Computed values

rigid-ion Morse (force field) predicts that ZrTiO4 (space group I-4m2) (-3% biaxial strain in the (001) plane) has a strain-induced change in total energy of 30.71 meV/atom and an average in-plane stress (σ_xx + σ_yy)/2 (tensile > 0) of -12.80 GPa.
HSE06@PBE predicts that NaBiSn2O6 (space group C2/m) has a computed band-gap energy of 3.0 eV.
MACE-MPA-0 (machine-learned potential) gives MnO₂ (space group Pnnm, #58) (under uniaxial strain of +3% in the [001] direction) (remark: doubtful) a strain-induced change in total energy of 7.335 meV/atom and a σ (uniaxial, tension positive) of 8.010 GPa.
SevenNet-0 (machine-learned potential) gives ordered Ta₀.₅Nb₀.₅AsP (space group Cm, #8) (under uniaxial strain of +1% in the [001] direction) a strain-induced change in total energy of 0.476 meV/atom and a σ (uniaxial, tension positive) of 0.930 GPa.
PW91 gives Ca₂Fe₂OS₂F₂ (space group I4/mmm, #139) a DOS near E_F (about ±0.2 eV) of 0.454 states/eV per atom, a near-E_F spin polarization of -26.97 % and a largest local magnetic moment (spin contribution) of 2.666 μ_B.
HSE06@PBE predicts that Se₂S (space group C2, #5) has a computed band-gap energy of 1.6 eV.
PBEsol gives B2 CoFe (space group Pm-3m, #221) an elastic stiffness c44 of 149.4 GPa and a largest local magnetic moment (spin contribution) of 2.719 μ_B. As measured, it has an ordered moment of 2.9 μB (for Fe, ordered alloy, neutron diffraction and magnetometer).
PBE+D3 gives zinc blende GaSb a Hill shear modulus of 30.27 GPa, an E_Hill of 75.03 GPa, an elastic stiffness c11 of 75.71 GPa, an elastic stiffness c12 of 34.11 GPa, an elastic stiffness c44 of 38.92 GPa and a Hill-averaged Poisson ratio of 0.239. As measured, GaSb (F-43m) has a shear modulus of 34 GPa (polycrystal, 298 K), a Young's modulus of 85 GPa (polycrystal, 298 K), a C11 of 88.5 GPa (single crystal, 298 K, adiabatic), a C12 of 40.33 GPa (cubic, single crystal, 298 K), a C44 of 43.2 GPa (ZnS type, single crystal, adiabatic) and a Poisson's ratio of 0.248 (isotropic average of measured elastic constants).
PBE+D3 predicts that ordered MgS₀.₅Te₀.₅ (space group R3m, #160) has a CBM effective mass of 0.24 m0.
PET-OMAD-S (machine-learned potential) predicts that NiAs-type MoN (+2.25% equibiaxial strain in (11-20)) has a strain-induced change in total energy of 19.89 meV/atom and an average in-plane stress (σ_xx + σ_yy)/2 (tensile > 0) of 14.46 GPa.
MACE-MPA-0 (machine-learned potential) gives Fe₂Pt₃Ni₃ (space group P4mm, #99) (+1.5% equibiaxial strain in (001)) a strain-induced change in total energy of 4.834 meV/atom and an average in-plane stress (σ_xx + σ_yy)/2 (tensile > 0) of 3.739 GPa.
PBEsol gives AlB3N3P (space group Cm) (+1% biaxial strain in the (001) plane) a strain-induced change in total energy of 2.144 meV/atom and an average in-plane stress (σ_xx + σ_yy)/2 (tensile > 0) of 3.626 GPa.
SevenNet-l3i5 (machine-learned potential) gives InGa₅N₆ (space group Cm, #8) a volume of 12 Å^3/atom.
LDA predicts that RuPt (space group P-6m2) (+1.5% biaxial strain in the (11-20) plane) has a DOS near E_F (about ±0.2 eV) of 1.448 states/eV per atom and an average band velocity magnitude at E_F of 3.514 10⁵ m/s.
LDA predicts that W3Ge2Si4 (space group Cm) (at 8 GPa) has a DOS near E_F (about ±0.2 eV) of 0.116 states/eV per atom.
r2SCAN+rVV10 gives Hg₃S₂Te (space group I4/mmm, #139) a volume of 23 Å^3/atom.